Computed values

| compound | space group | experimental value | method | remark | result |
|---|---|---|---|---|---|
| CsNa₂Bi | R3̄m, No. 166 | - | PET-MAD-S 1.6 (machine-learned potential) | - | formation energy -0.49 eV/atom |
| CuInTe2 | I-42d | volume 29.33 Å³/atom (diffraction) | r2SCAN+SOC | - | V/N 30.3 Å³ per atom |
| Hf₃CO₂ | I4/mmm, No. 139 | - | hybrid DFT (HSE06) | doubtful: it includes the strain energy of another functional's geometry | formation energy -1.79 eV/atom |
| ZrIn2Ga | I4/mmm | - | OFR2 | - | average DOS within approximately ±0.2 eV of the Fermi level 0.293 states/eV per atom; ⟨v_F⟩ 7.459 10⁵ m/s |
| ordered Sr₀.₅Ca₀.₅YAu₂Zn₂ | C2/m, No. 12 | - | optB88-vdW | doubtful: it includes the strain energy of another functional's geometry | mixing energy relative to SrYAu₂Zn₂ and CaYAu₂Zn₂ in the P3̄m1 structure 5.309 meV/atom |
| Sn2Bi2S5 | Cm | - | r2SCAN+SOC | - | formation energy -0.34 eV/atom |
| Sr4MgCdP2As2 | Pm | - | DFT (LDA) | - | directional harmonic mean hole mass ⟨1/m_h*⟩⁻¹ 0.274 m_0 |
| Ga2PSb | Pmc21 | - | DD-RSH-CAM | - | calculated band gap 0.83 eV |